Computed values

* Heusler TiCo2Ge, under biaxial strain of -1% in the (110) plane: LDA net spin moment 0.3 Bohr magnetons per atom [experiment: unstrained TiCo2Ge (Fm-3m): saturation moment per atom = 0.4975 μB (polycrystal, 2 K, SQUID-VSM saturation magnetization)]
* Na2TeO4 [I-42m]: PBEsol E_f -1.4 eV/atom [experiment: Na2TeO4 (phase not stated): formation enthalpy = -313 kcal/mol (298 K)]
* ZrSn2O6 [P-31m]: PBEsol Voigt–Reuss–Hill shear modulus 94.91 GPa, aggregate Young's modulus Y (VRH) 244.6 GPa, elastic stiffness coefficient c11 337.1 GPa, elastic stiffness coefficient c12 155.9 GPa, elastic stiffness coefficient c13 142.2 GPa
* PdF2-type MgF2, external pressure of 8 GPa: PET-OMat-S (machine-learned potential) volume per atom 10 Å^3/atom [experiment: MgF2 (P42/mnm) at ambient pressure: volume = 10.88 Å³/atom (diffraction)]
* YRu2Ge2 [I4/mmm]: HISS (remark: without LO-TO splitting) highest phonon wavenumber at q = 0 (without LO–TO splitting) 314 1/cm
* MgCdZn2Se4 [I-42m]: r2SCAN+D3(BJ)-ATM mh* (harmonic average over directions) 0.352 m_0
* PbSi2CGe2 [P3m1], under biaxial strain of +1% in the (11-20) plane: WC volume per atom 21 Å^3/atom
* K2NaRhH6 [P-3m1]: DD-RSH-CAM theoretical Eg 6.4 eV
* SrMgBeN2 [I4mm]: HSE06 theoretical minimum direct band gap 1.286 eV, mh* (harmonic average over directions) 0.698 m_0
* O [Cmcm]: r2SCAN+D3(BJ) (remark: doubtful) cell length a 7.498 Å, cell parameter along the b axis 4.110 Å, average nearest-neighbor distance 1.204 Å, shortest O–X distance (X in the first shell) 1.204 Å, distance from oxygen to the furthest atom in its first coordination sphere 1.204 Å
* BaIrNiCu [R3m], under biaxial strain of -0.8% in the (0001) plane: HISS (remark: doubtful) mean magnitude of the group velocity on the Fermi surface 6.602 10⁵ m/s
* Ba2Rh4Ga2AsP [Amm2]: PBEsol E_f -0.8 eV/atom
* GeO2 [I-4m2]: r2SCAN wavenumber of the lowest-lying optical phonon at the Brillouin zone centre (negative if imaginary) 14.64 1/cm, relative permittivity εr (electronic contribution, averaged over directions) 2.498, n∞ (orientational average) 1.580, birefringence (ne − no) -0.003 [experiment: GeO2 (P42/mnm): electronic permittivity = 4.1 (in the basal plane); GeO2 (amorphous): refractive index = 1.608 (at 589 nm, 293 K); GeO2 (hexagonal, P3121): size of the birefringence = 0.04]
* GaAl2BSb4 [Pmm2]: BEEF-vdW (remark: without LO-TO splitting) highest phonon wavenumber at q = 0 (without LO–TO splitting) 486 1/cm
* B2NP [P3m1]: HSE06 theoretical minimum direct band gap 1.914 eV
* Ti2MoZr6N3 [C2/m], -3% uniaxial strain along [010]: PBEsol volume per atom 16 Å^3/atom